Calculated properties

We ran PBEsol on BeZn2S2Se [No. 119] and found that its bulk modulus B is 80 GPa. We ran PET-OMAD-S (machine-learned potential) on W4SiC2P [No. 187] and found that its wavenumber of the lowest-lying optical phonon at the Brillouin zone centre (negative if imaginary) is 69.34 cm-1. We ran PBEsol on C40 chromium disilicide [No. 180] (-1.5% biaxial strain in (0001), no Poisson relaxation) and found that its total energy per atom referenced to zero strain is 8.681 meV per atom and its average in-plane stress (tensile positive) is -8.339 GPa. We ran HSE06 on BeAl2Te4 [No. 82] (remark: doubtful: it includes the strain energy of another functional's geometry) and found that its ΔEf is -0.55 eV/atom. When Au2HgSiS3Te [No. 8] is calculated with r²SCAN, the minimum first-shell coordination distance d_min of Te is 2.555 Å and the maximum first-shell bond length around tellurium is 2.973 Å. When AgMgRhH6 [No. 216] is calculated with TPSSh, the computed direct band gap is 4.113 eV. When Ge3S3Se2Te [No. 156] is calculated with r²SCAN (remark: doubtful: it includes the strain energy of another functional's geometry), the ΔEf is -0.13 eV/atom. When Si3C [No. 44] (lattice fixed to that of Ge3C) is calculated with PBEsol, the computed band gap Eg is 0.00 eV. When rock-salt indium nitride [No. 225] is calculated with LDA, the V/N is 12.2 Å³ per atom. Experiment gives InN (P63mc) a volume of 15.39 Å³/atom (diffraction). When Ga2O3 [Pnma] is calculated with r2SCAN+D3(BJ)-ATM, the average high-frequency dielectric constant is 3.550 and the direction-averaged n(0) is 1.884. Measurements on Ga2O3 (C2/m) find a refractive index of 1.93. Measurements on Ga2O3 (β, C2/m) find an electronic permittivity of 3.57. We ran HSE06 on Ni4GaAs3 [No. 187] and found that its computed band gap Eg is 0.00 eV. When Na2TlPSe4 [No. 121] is calculated with r2SCAN-L, the ΔEf is -0.69 eV/atom. We ran PET-OMat-S (machine-learned potential) on SrMgCu2Si2 [No. 164] and found that its elastic modulus C44 is 35.67 GPa, its ν (Hill average) is 0.235, its longitudinal sound velocity vl (polycrystalline) is 5.377 km s⁻¹, its transverse sound velocity vt of the polycrystalline aggregate is 3.165 km s⁻¹ and its Debye temperature (elastic) is 394.8 K. We ran PBEsol on Sn5Si7 [No. 156] and found that its elastic modulus C44 is 31.86 GPa, its ν (Hill average) is 0.275, its Vickers hardness (empirical model) is 5.004 GPa, its longitudinal sound velocity vl (polycrystalline) is 5.002 km s⁻¹, its transverse sound velocity vt of the polycrystalline aggregate is 2.786 km s⁻¹ and its Debye temperature (elastic) is 313.4 K. We ran MACE-MPA-0 (machine-learned potential) on tantalum monoxide (TaO) [No. 166] and found that its V/N is 11.5 Å³ per atom. As measured, TaO (Fm-3m) has a volume of 10.81 Å³/atom (diffraction). We ran PET-OMat-S+D3(BJ) (machine-learned potential) on MnZn3Te4 [P-42m] (-0.8% biaxial strain in the (110) plane) and found that its V/N is 28.4 Å³ per atom. We ran HSE06 on Cd2Zn3Se3Te2 [No. 160] ((11-20) biaxial strain, ε = -0.5%) and found that its computed band gap Eg is 0.93 eV. When TiPtS3Se [No. 156] ((0001) biaxial strain, ε = -0.8%) is calculated with rVV10, the V/N is 20.3 Å³ per atom. When CdZn2S2Te [No. 44] is calculated with PBEsol, the effective mass of electrons is 0.11 m₀. When ZrPtNi4 [No. 216] is calculated with MACE-MPA-0 (machine-learned potential), the longitudinal sound velocity vl (polycrystalline) is 5.666 km s⁻¹, the transverse sound velocity vt of the polycrystalline aggregate is 3.003 km s⁻¹ and the Debye temperature (elastic) is 423.2 K. We ran TASK on Mg6ZnO7 [No. 139] and found that its hole eff. mass (directional harmonic avg.) is 0.847 m₀. We ran PBEsol on Li4CaBi2 [R-3m] and found that its wavenumber of the lowest-lying optical phonon at the Brillouin zone centre (negative if imaginary) is 50.05 cm-1. We ran HSE06 on AlB2-type hafnium diboride [No. 191] (remark: without LO-TO splitting) and found that its ω_max(Γ) is 830 cm-1. When Ba2SrCu3O6 [No. 12] is calculated with r²SCAN (remark: doubtful: the average over energy may be far from the value at the Fermi level itself, and can even change the other way), the density of states N(E) averaged over approximately EF ± 0.4 eV is 0.197 states/eV per atom.